DFT results

crystal, symmetry, case, expt., functional, calculated VBM–CBM gap [eV]
LiPtF6, R-3, -, -, HSE, 0.00
CsNaTe, P-6m2, -, -, HSE, 2.45
YSbO4, #88, -, -, HISS, 5.78
palmierite-type barium orthovanadate, -, P = 8 GPa, "Ba3V2O8 (R-3m) at ambient pressure: band gap 3.8 eV (powder, diffuse reflectance)", vdW-DF3-opt1, 3.84